Simulation summary

According to r2SCAN, the (0001) surface of CrRu3Si2 [P-3m1] has a work function of 4.43 eV.

According to r²SCAN+rVV10, Y2Cr2S5 [Pnma, no. 62] has an E_form of -1.70 eV/atom.

According to r2SCAN, Ba2CuO2(BO3) [P2/m, no. 10] has a mean atomic volume of 16.1 A^3/atom.

According to r2SCAN, W2RuC [Amm2, no. 38] has a mean atomic volume of 12.7 A^3/atom.

At the r2SCAN level, Hf2VMoSb2 [P-4m2, no. 115] shows an E_form of -0.30 eV/atom.

According to r²SCAN+U, Ni2TiO4 [Fd-3m, no. 227] has a shear modulus G of 75 GPa and a Young's modulus E of 199 GPa.

According to r2SCAN, a (0001)-oriented Ti3CdB4 surface [P-6m2, no. 187] has a surface energy γ of 1.61 J m-2.

According to r2SCAN, a (110)-oriented chalcopyrite AgGaSe2 surface has an IP of 5.93 eV.

According to r2SCAN, Ba2SnMo2N4 [P4/mnc] has a density of 6.37 g/cm³, an E_compound − E_competing phases of 30 meV atom⁻¹, a cohesion energy of 4.99 eV/atom and a density of states at the Fermi level of 0.28 per eV per atom.

When HoVO4 (I41/amd) is measured, the band gap is 3.79 eV (optical absorption). At the HSE06 level, HoVO4 [I41/amd, no. 141] (remark: 4f levels left out) shows a calculated band-gap energy of 4.48 eV.

At the r2SCAN level, ordered Sn0.5Ge0.5 [Pnnm, no. 58] shows an E_form of 0.03 eV/atom.

At the r²SCAN+rVV10 level, SnNb2O7 [Cc] shows a mean atomic volume of 12.0 A^3/atom.